Simulation summary

formula  symmetry  case  theory  atomic volume [Å³ per atom]  lab value
Ca3Se2Te  P-3m1  -  SCAN  28.2  -
TaVPd10  C2/m  -  PET-OMat-S (machine-learned potential)  15.2  -
Na2AgSn  F-43m  -  DFT-LDA  20.5  -
8H-ZnS  -  (11-20) plane strained biaxially by +0.8%  DFT (PBEsol)  19.4  unstrained ZnS (8-layer polytype, P63mc): volume 19.71 Å³/atom (diffraction)
Na2SnCd2Te4  C2/m  -  DFT (PBEsol)  30.8  -
Nb6MoRh  Cmmm  -  PET-MAD-S 1.6 (machine-learned potential)  17.1  -
LaIrGe2Sn  I4mm  -  r²SCAN-L  22.0  -
La3Fe2Au2  C2/m  -  PET-OMat-S (machine-learned potential)  24.1  -
GaB3N3As  R3m  -  PET-OMAD-S (machine-learned potential)  9.1  -
MgAgZn  P-6m2  -  PET-MAD-S 1.6 (machine-learned potential)  17.3  -
AgCuHgGeTe4  I-4  -  PET-OMat-S (machine-learned potential)  31.3  -
BaPdTe  P-6m2  -  AM05+SOC  28.4  -